The (103) facet of W3Si4 [I4/mmm, tetragonal] was studied in r2SCAN meta-GGA, where its surface energy equals 2.57 J/m².

BaTi2Te4 [C2/m] was studied in r2SCAN meta-GGA (remark: the magnetic order is undecided), where its net moment equals 0.29 μB per atom.

TeS7 [P21/c] was studied in HSE06 hybrid DFT, where its calculated least direct gap equals 2.70 eV.

SnGd2O5 [Cm, monoclinic] was studied in r2SCAN+rVV10 (remark: the magnetic order is undecided), where its largest atomic moment equals 6.85 μB, its magnetisation equals 0.19 T and its lead of parallel spins over the best other order equals -3 meV per magnetic atom.

Ag4NiPa [F-43m, cubic] was studied in r2SCAN meta-GGA, where its density equals 10.87 g/cm³, its energy above competing phases equals 377 meV/atom, its cohesive energy equals 3.48 eV/atom and its states at Fermi level equals 0.82 per eV per atom.

Within AFQMC on cohesion (against r2SCAN), wurtzite-derived BeSiN2 is found to have a correction by AFQMC to the cohesive energy of 0.01 eV per atom.

CuYTe2 [R-3m, rhombohedral] was studied in HSE06 hybrid DFT, where its calculated least direct gap equals 2.07 eV.

Nb8TaGe [R-3m, rhombohedral] was studied in r2SCAN meta-GGA, where its net moment equals 0.00 μB per atom.

Ag2CuSbO4 [Cmmm] was studied in r2SCAN+rVV10, where its net moment equals 0.00 μB per atom.

LiMoO3 [R3c] was studied in r2SCAN meta-GGA, where its shear modulus equals 102 GPa and its Young's modulus equals 246 GPa.

Pt5CrNb [P6/mmm, hexagonal] was studied in r2SCAN meta-GGA, where its net moment equals 0.00 μB per atom.

Within r2SCAN meta-GGA, Ga5Si [P-1, triclinic] is found to have a density of 5.31 g/cm³, an energy above competing phases of 39 meV/atom, a cohesive energy of 3.10 eV/atom and a states at Fermi level of 0.19 per eV per atom.

When FeInO3 (P63/mmc) is measured, the volume is 11.67 Å³/atom (296 K, diffraction). FeInO3 [C2/m] was studied in r2SCAN meta-GGA, where its volume equals 12.6 Å³ per atom.

PdCoGe [Pnma, orthorhombic] (u: 9.7, j: 1.23, double counting: fixed, bands: pbesol, kelvin: 840) was studied in PBEsol+DMFT at 840 K with U = 9.7 eV, J = 1.23 eV and a fixed double counting, paramagnetic, where its paramagnet's gap by DMFT equals 0.0 eV, its mass enhancement by DMFT equals 1.97, its electronic heat capacity coefficient γ by DMFT, per formula unit equals 12.4 mJ/(mol K²), its paramagnet's largest lasting local moment along one axis by DMFT equals 0.65 μB and its largest instantaneous local moment along one axis by DMFT equals 1.51 μB.

VTiN2 [Fd-3m, cubic] was studied in r2SCAN meta-GGA, where its largest atomic moment equals 1.40 μB, its magnetisation equals 0.00 T, its size of the spin polarisation at Fermi level equals 0.00 % and its lead of parallel spins over the best other order equals -156.9 meV per magnetic atom.

Within r2SCAN+rVV10, Bi3Ag3NiSc [Pmmn, orthorhombic] is found to have a density of 9.98 g/cm³, an energy above competing phases of 93 meV/atom, a cohesive energy of 3.46 eV/atom and a states at Fermi level of 0.32 per eV per atom.

Co16WTi7Si8 [Fm-3m, cubic] was studied in r2SCAN meta-GGA, where its largest atomic moment equals 1.26 μB, its magnetisation equals 0.56 T, its size of the spin polarisation at Fermi level equals 100 % and its lead of parallel spins over the best other order equals 166 meV per magnetic atom.

SnCo [R-3m, rhombohedral] was studied in r2SCAN meta-GGA, where its volume equals 19.6 Å³ per atom.

InPd3Si4 [Pm, monoclinic] was studied in r2SCAN meta-GGA, where its volume equals 17.3 Å³ per atom.

Within rev-vdW-DF2, RbCs2I2 [Cmcm, orthorhombic] is found to have a density of 3.70 g/cm³ and a states at Fermi level of 0.285 per eV per atom.

Within r2SCAN meta-GGA, TlGeSe3 [P21/c, monoclinic] is found to have a volume of 30.8 Å³ per atom.

Within r2SCAN meta-GGA, Ga3La5Ba [P4, tetragonal] is found to have an energy of formation of -0.47 eV per atom.

Within r2SCAN meta-GGA, the (10-12) surface of Hf2VRu3 [P-3m1] is found to have a work function of 4.32 eV.

Within r2SCAN meta-GGA, Cu8YSr3O16 [P-4, tetragonal] (remark: the magnetic order is undecided) is found to have a net moment of 0.04 μB per atom.